Calculated properties

With PET-OMAD-S (machine-learned potential), we obtain for orthorhombic InAl4Sb5 (space group Imm2) a Debye temperature Θ_D from the average sound velocity of 255.8 K. With PET-OMat-S (machine-learned potential), we obtain for rhombohedral NaPbSeCl (space group R3m) a bulk modulus B_0 of 25 GPa. With HISS, we obtain for tetragonal Hf2RhPt3 (space group P4mm) (remark: without LO-TO splitting) an ω_max(Γ) of 189 cm⁻¹. Calculations on eta-Mn3N2 (space group I4/mmm) (-2.4% uniaxial strain along [001], other dimensions held) with PBEsol+DMFT yield a max. long-lived d moment (PM state) of 4.096 Bohr magnetons and a largest instantaneous d-shell magnetic moment of 4.217 Bohr magnetons. With HSE06, we obtain for orthorhombic PdAu2Ga (space group Fmmm) a formation energy per atom of -0.36 eV per atom. Experimentally, Y2In (P63/mmc) has a = 5.37, c = 6.79 Å (diffraction). With PBEsol, we obtain for hexagonal Y2In (space group P63/mmc) a unit-cell parameter a of 5.328 Å, a cell parameter along the c axis of 6.650 Å, a density of 5.944 g/cm^3 and a nearest-neighbor distance averaged over all atoms of 3.159 Å. With PBEsol, we obtain for tetragonal Sr2CaRuSe6 (space group I4/m) a near-Fermi-level density of states (DOS, window half-width ≈ 0.2 eV) of 0.608 states/eV per atom. Calculations on rhombohedral BaPdHgIn (space group R3m) with HSEsol yield a softest optical mode frequency at q = 0 (negative if unstable) of 48.38 cm⁻¹.